First-principles data

* MoSe2, sheet, two layers, turned 180°, Se over Mo: HSE06@PBE theoretical band gap 1.60 eV
* tetragonal SnSiO4 (P-421m): r2SCAN meta-GGA theoretical band gap 2.86 eV
* wurtzite AlP (P63mc): HSE06@PBE theoretical band gap 2.69 eV [observed: AlP (phase not stated): band gap 2.5 eV (indirect, at low temperature)]
* NbO2F (P4/mmm): DFT (PBE) theoretical band gap 0.83 eV [observed: NbO2F (alloy, Pm-3m): band gap 3.1 eV (diffuse reflectance)]